{"formula": "ordered Hf1.5Zr0.5NbN3", "sg": "P3m1, #156", "xc": "DFT (PBEsol)", "density of states within about 0.4 eV of the Fermi energy [states/eV per atom]": 0.343}
{"formula": "Sr2GaSbO6", "sg": "Fm-3m, #225", "xc": "DFT (PBEsol)", "volume per atom [A^3/atom]": 12}
{"formula": "Zr3CrN4", "sg": "Pm-3m, #221", "case": "fixed HfZr3N4 cell", "xc": "DFT (PBEsol)", "average nearest-neighbor distance [Å]": 2.269, "average nearest-neighbor distance at the 6-coordinate Cr site [Å]": 2.269}
{"formula": "LaAgTa2O7", "sg": "I-4m2, #119", "case": "-3% axial strain in the [110] direction", "xc": "DFT (PBEsol)", "volume per atom [A^3/atom]": 14}
{"formula": "CdZnSe2", "sg": "Pmc21", "xc": "PBE+D3", "volume per atom [A^3/atom]": 25}
{"formula": "Mn2PBr", "sg": "P-6m2", "case": "on the lattice of Cu2PBr", "xc": "rev-vdW-DF2", "density of states within about 0.4 eV of the Fermi energy [states/eV per atom]": 0.775, "spin polarization near the Fermi level [%]": -49.72, "largest on-site spin moment [Bohr magnetons]": 3.981}
{"formula": "AgH4InO4", "sg": "P2/m, #10", "xc": "PBE+D3(BJ)", "calculated band gap [eV]": 0.4}
{"formula": "ordered Ca0.5Sr0.5TiO3", "sg": "Pmm2, #25", "xc": "DFT (PBE)", "remark": "doubtful", "formation enthalpy [eV atom⁻¹]": -3.1}
{"formula": "ordered Ba0.5Sr0.5HfO3", "sg": "P4/mmm, #123", "case": "+2% axial strain in the [001] direction", "xc": "SevenNet-l3i5 (machine-learned potential)", "volume per atom [A^3/atom]": 15}
{"formula": "α-PbO", "xc": "hybrid DFT (HSE06)", "calculated lowest direct bandgap [eV]": 3.273, "measured": "smallest direct gap 2.84 eV (300 K, optical absorption)"}
{"formula": "Li2Ag3In3", "sg": "Cm, #8", "case": "+3% equibiaxial strain in (001)", "xc": "DFT (PBE)", "calculated band gap [eV]": 0.0}
{"formula": "ordered W0.875Mo0.125", "sg": "P-4m2, #115", "xc": "DFT (PBEsol)", "remark": "doubtful", "density of states within about 0.2 eV of the Fermi energy [states/eV per atom]": 0.396}
{"formula": "β-GaS", "case": "-1.5% equibiaxial strain in (0001)", "xc": "PBEsol+D3(BJ)", "calculated band gap [eV]": 1.3, "measured": "unstrained GaS (P63/mmc): band gap 2.5 eV"}
{"formula": "Na2TaAsO6", "sg": "R-3, #148", "xc": "MACE-MPA-0 (machine-learned potential)", "remark": "without LO-TO splitting", "highest-frequency Γ mode without LO–TO splitting [cm⁻¹]": 849}
{"formula": "ordered MnS0.5Te0.5", "sg": "R-3m, #166", "case": "-2.4% axial strain in the [0001] direction", "xc": "PET-OMat-S (machine-learned potential)", "strain energy per atom [meV per atom]": 3.500, "stress along the uniaxial loading direction (positive for tension) [GPa]": -2.224}
{"formula": "Ge3HfSn2O9", "sg": "P4mm, #99", "case": "fixed Ge3HfTi2O9 cell", "xc": "DFT (r2SCAN)", "average electron effective mass [m_0]": 0.43}
{"formula": "InGa2AlO6", "sg": "R3", "case": "-1.5% uniaxial strain along [0001]", "xc": "MACE-MPA-0 (machine-learned potential)", "strain energy per atom [meV per atom]": 1.764, "stress along the uniaxial loading direction (positive for tension) [GPa]": -3.626}
{"formula": "PbSi11", "sg": "Cm", "xc": "DFT (r2SCAN)", "calculated band gap [eV]": 0.2}
{"formula": "TiTaSi4", "sg": "C2/m", "case": "+1% biaxial strain in the (001) plane", "xc": "PW91", "density of states within about 0.4 eV of the Fermi energy [states/eV per atom]": 0.415}
{"formula": "ordered Hf0.5Ti0.5O2", "sg": "P-4m2, #115", "xc": "GW (G₀W₀@PBE)", "calculated band gap [eV]": 3.9, "measured": "Hf0.5Ti0.5O2 (orthorhombic, Pbcn): optical gap 3.42 eV (film, as deposited, indirect allowed transition, XPS Hf:Ti 0.48:0.52, optical absorption)"}
{"formula": "ordered Ba0.8Ca0.2O", "sg": "I4/mmm, #139", "case": "-0.8% equibiaxial strain in (100)", "xc": "rigid-ion Morse (force field)", "volume per atom [A^3/atom]": 19}
{"formula": "La2TiVO6", "sg": "P4/mmm", "xc": "DFT (PBE)", "density of states within about 0.2 eV of the Fermi energy [states/eV per atom]": 0.467, "spin polarization near the Fermi level [%]": 25.22, "largest on-site spin moment [Bohr magnetons]": 1.226}
{"formula": "PdS", "sg": "Fm-3m, #225", "xc": "DFT (PBEsol)", "calculated band gap [eV]": 0.0, "measured": "PdS (P42/m): optical gap 1.6 eV (at an unstated temperature)"}
{"formula": "Ba3SnTi2O9", "sg": "P4/mmm, #123", "case": "at p = 4 GPa", "xc": "DFT (PBE)", "volume change [%]": -2.434}